Simulation summary

rutile RuO2; SCAN; lattice constant a 4.497 Å; lattice constant c 3.105 Å; vs lab value: a = 4.51, c = 3.11 Å (tetragonal)
D8m V5Si3; DFT-LDA; lattice constant a 9.236 Å; lattice constant c 4.635 Å; vs lab value: a = 9.431, c = 4.756 Å (tetragonal)
pyrite-type ZnS2; BEEF-vdW; lattice constant a 6.041 Å; vs lab value: a = 5.954 Å
full-Heusler Ru2TiSi; r2SCAN+D4; lattice constant a 5.948 Å; vs lab value: a = 5.96 Å (L2_1, powder, XRD Rietveld refinement)
hexagonal Pt2B (space group P63/mmc); r2SCAN meta-GGA; lattice constant a 2.930 Å; lattice constant c 10.350 Å
monoclinic BaNd2Ti3O10 (space group P21/m); PBE0 (remark: it relaxed far from the starting structure); lattice constant a 7.671 Å; lattice constant b 7.594 Å; lattice constant c 14.484 Å; cell angle β 97.62 degrees
double perovskite Cs2TlAgBr6; HSEsol; lattice constant a 11.014 Å; vs lab value: a = 11.08 Å
rocksalt NaCl; r2SCAN meta-GGA; lattice constant a 5.606 Å; vs lab value: a = 5.64 Å (cubic)